Calculated properties

DFT (LDA) run on molybdenum disulphide, two-dimensional crystal, +1.5% in-plane biaxial strain (remark: without LO-TO splitting) finished: highest Γ-point phonon frequency = 471 cm-1
DFT-PBEsol run on ScH3O3 [P63], on the lattice of YH3O3 (remark: without LO-TO splitting) finished: highest Γ-point phonon frequency = 3460 cm-1
PET-OMat-S (machine-learned potential) run on GdCuSb [P63/mmc] finished: incompressibility = 70 GPa
DFT-PBE run on MgMn6Ga3As3 [No. 187], +1.6% isotropic strain within the (0001) plane finished: out-of-plane strain normal to (0001) = -0.652 %
DFT-PBE run on AlB4P5 [Cm] (remark: doubtful) finished: conduction-band effective mass = 0.31 m₀
DFT-PBE run on LaIn3 [No. 221] finished: density of states within about 0.2 eV of the Fermi energy = 0.508 states/eV per atom, Hill shear modulus = 27.11 GPa, E_Hill = 68.77 GPa, c11 = 82.68 GPa, c12 = 32.88 GPa, c44 = 28.70 GPa
DFT (LDA) run on Nb2Mo2SSe7 [No. 156], +1.6% uniaxial deformation along [1-100] finished: density of states within about 0.4 eV of the Fermi energy = 0.384 states/eV per atom
GFN1-xTB (tight binding) run on Pt [Fm-3m], +0.8% biaxial strain in the (001) plane finished: cell volume per atom = 17.3 Å³/atom [measured: unstrained Pt (Fm-3m): volume = 15.08 Å³/atom (diffraction)]